AgFeCl6 in P2/m, #10; r2SCAN+U; largest atomic moment: 4.05 μB; magnetisation: 0.00 T; lead of parallel spins over the best other order: -6 meV per magnetic atom
rock salt zirconium carbide; DFT-PBE; energy of formation: -0.9 eV per atom [measured: formation enthalpy -207.1 kJ/mol (298 K)]
4H-barium rhodate; DFT-r2SCAN; energy of formation: -1.8 eV per atom
ReNF in P21/c; DFT-r2SCAN; density: 10.73 g/cm³; cohesive energy: 5.38 eV/atom; states at Fermi level: 0.27 per eV per atom
SrCeN2 in P4/mmm, #123; DFT-HSE06; theoretical least direct gap: 0.72 eV
MnPt3O6 in Cmmm, #65; r2SCAN+U+rVV10; energy of formation: -1.0 eV per atom
In2Hf3O9 in C2, #5; r2SCAN+U; net moment: 0.0 μB per atom
LiCoPdF6 in P-31c, #163; DFT-r2SCAN; volume: 11 Å³ per atom
Mn2RuPt in Fm-3m, #225; DFT-PBE; density: 11.94 g/cm³; energy above competing phases: 121 meV/atom; cohesive energy: 5.14 eV/atom; states at Fermi level: 1.10 per eV per atom
K3FeBrF5 in P4/m; r2SCAN+U; largest atomic moment: 3.93 μB; magnetisation: 0.00 T; lead of parallel spins over the best other order: -88 meV per magnetic atom
LiWS2 in P-1, #2; DFT-r2SCAN; energy of formation: -1.0 eV per atom
La2Ru3Ga in R-3m, #166; DFT-PBEsol; net moment: 0.0 μB per atom
ordered Ba0.25Ca0.75Se in P63/mmc, #194; DFT-PBE; theoretical least direct gap: 2.62 eV
Li4ZnF6 in C2, #5; DFT-HSE06; theoretical band gap: 8.7 eV
Bi2AcO4Cl in P4/mmm; r2SCAN+rVV10, harmonic; lowest optical phonon at Γ (negative if imaginary) by r2SCAN: 50 cm⁻¹; highest phonon at Γ without the LO shift by r2SCAN: 510 cm⁻¹; lowest phonon among the waves that double the cell (negative if imaginary) by r2SCAN: 14 cm⁻¹; most imaginary phonon (negative, or 0 if there is none) by r2SCAN: 0 cm⁻¹; top of the phonon spectrum by r2SCAN: 538 cm⁻¹; mean phonon frequency by r2SCAN: 236 cm⁻¹
Hg2AuS2F in C2; DFT-HSE06; theoretical band gap: 2.5 eV
Ti3Nb4Co6 in R-3m, #166; DFT-PBE; volume: 14 Å³ per atom
Cs3Zn4Sb5O18 in P321; r2SCAN+rVV10; net moment: 0.0 μB per atom
InTeCl in Pnnm; DFT-HSE06; theoretical least direct gap: 2.57 eV; theoretical band gap with spin-orbit coupling: 2.32 eV
manganese chromate (MnCrO4) in I41md, #109; r2SCAN+U; largest atomic moment: 2.66 μB; magnetisation: 1.04 T; size of the spin polarisation at Fermi level: 100 %; lead of parallel spins over the best other order: 25 meV per magnetic atom [measured: Mn0.5Cr0.5O2 (alloy, orthorhombically distorted rutile, CaCl2 type, Pnnm): saturation moment per atom 0.107 μB]
calcium hexafluoroplatinate (CaPtF6) in R-3, #148; DFT-r2SCAN; density: 4.95 g/cm³; energy above competing phases: -96 meV/atom; cohesive energy: 4.22 eV/atom [measured: density 4.86 g/cm³ (LiSbF6 type, powder)]
Sc4CoGe in P4/mcc, #124; DFT-r2SCAN; net moment: 0.0 μB per atom
Hf3Ga9Ge2 in P4/mmm; DFT-PBE; net moment: 0.0 μB per atom
orthorhombic perovskite scandium chromite; DFT-PBE; theoretical least direct gap: 1.46 eV
Mn2TiRuO6 in R3; DFT-r2SCAN; volume: 11 Å³ per atom
Ca6YIr2 in C2/c; DFT-PBE; energy of formation: -0.4 eV per atom
Ni3BiSbSe2 in R-3m, #166; DFT-r2SCAN; volume: 19 Å³ per atom
Fe4Al3CrO12 in R3, #146; r2SCAN+U; largest atomic moment: 3.94 μB; magnetisation: 0.00 T; lead of parallel spins over the best other order: -75.7 meV per magnetic atom
BeB2C2 in Pmmn, #59, compare: mixture; DFT-PBE; band gap in PBE: 0.22 eV
FeO(OH) in Cm; r2SCAN+U; density: 3.32 g/cm³; energy above competing phases: 80 meV/atom [measured: FeO(OH) (goethite, Pnma): density 4.28 g/cm³ (specific gravity)]
Cd3AsI3 in Pmm2; r2SCAN+rVV10; density: 5.17 g/cm³; cohesive energy: 2.13 eV/atom
A15 Mo3Os in Pm-3n; DFT-r2SCAN; volume: 15 Å³ per atom [measured: volume 15.33 Å³/atom (diffraction)]